PET-OMAD-S (machine-learned potential) run on sodium azide in R-3m (remark: without LO-TO splitting) finished: maximum zone-center phonon frequency (no LO-TO splitting) = 2196 cm^-1
PBE+D3(BJ) run on Si2N2O in Cmc21, at 8 GPa finished: electron effective mass = 0.52 m0
DFT-r2SCAN run on L12 Pt3In in Pm-3m, -1% biaxial strain in the (001) plane finished: N(E) within ~0.2 eV of EF = 0.704 states/eV per atom, mean Fermi speed = 4.181 10⁵ m/s, ħω_p (directional average) = 5.019 eV, Drude ħω_p (ab-plane component) = 5.092 eV, Drude plasma energy ħω_p along the c axis = 4.870 eV, direction-averaged ρλ = 9.499 10⁻¹⁶ Ω m²
rSCAN run on HfSiC2 in P3m1 finished: mh* (harmonic average over directions) = 1.044 m0, Voigt–Reuss–Hill shear modulus = 70.31 GPa, Young's modulus E in the Hill approximation = 186.0 GPa, C11 = 298.3 GPa, C12 = 100.6 GPa
DFT (LDA) run on Ti2CSn MAX phase finished: N(E) within ~0.2 eV of EF = 0.459 states/eV per atom
PW91 run on WVC2 in Pmm2 finished: N(E) within ~0.2 eV of EF = 0.724 states/eV per atom, mean Fermi speed = 2.963 10⁵ m/s
optB86b-vdW run on ScAg2 in I4/mmm finished: volume per atom = 18.4 Å^3/atom
DFT-PBEsol run on In2GaN3 in I4/mmm finished: volume per atom = 11.6 Å^3/atom
PET-OMAD-S (machine-learned potential) run on Zr2VB6 in R-3m finished: bulk modulus = 242 GPa
MACE-MPA-0 (machine-learned potential) run on tetragonal LaC2 in I4/mmm, +2% uniaxial strain along [110] finished: volume per atom = 17.4 Å^3/atom [measured: unstrained LaC2 (I4/mmm): volume 16.95 Å³/atom (diffraction)]
DFT-PBE run on Al3Ag in P4/mmm, cell parameters taken from Ru3Ag (remark: doubtful) finished: N(E) within ~0.2 eV of EF = 0.296 states/eV per atom, mean Fermi speed = 9.577 10⁵ m/s
rev-vdW-DF2 run on carbon in R-3m, at 3 GPa finished: dilatation ΔV/V = -5.788 %